DFT results

We ran PBEsol on VNiSi (space group No. 216) and found that its cell parameter a is 5.432 Å, its density is 5.708 g cm⁻³ and its average distance from each atom to its closest neighbor is 2.352 Å.

When rhombohedral tungsten disulphide is calculated with PET-OMAD-S+D3(BJ) (machine-learned potential), the atomic volume is 16 Å^3/atom. Experimentally, it has a volume of 17.74 Å³/atom (diffraction).

When KCO2 (space group Pbam) (+4.5% shear strain between [010] and [001]) is calculated with revPBE, the energy relative to the unstrained structure is 0.188 meV/atom and the shear stress τ is 0.088 GPa.

When TaNb3C4 (space group Cmmm) is calculated with PET-OMAD-S (machine-learned potential), the atomic volume is 11 Å^3/atom.

We ran PBEsol on NaSnS₂ (space group No. 123) and found that its atomic volume is 21 Å^3/atom.

We ran PBE on defect chalcopyrite zinc indium selenide and found that its calculated smallest direct gap is 0.980 eV. Measurements on ZnIn2Se4 (I-4) find a smallest direct gap of 1.82 eV (thiogallate, 300 K, optical).

We ran PET-OMat-S (machine-learned potential) on NiAgIn₂ (space group No. 12) and found that its wavenumber of the lowest-lying optical phonon at the Brillouin zone centre (negative if imaginary) is 30.71 cm-1.

When BaMnPbBi (space group No. 44) (+2.4% uniaxial deformation along [001]) is calculated with PBE, the atomic volume is 33 Å^3/atom.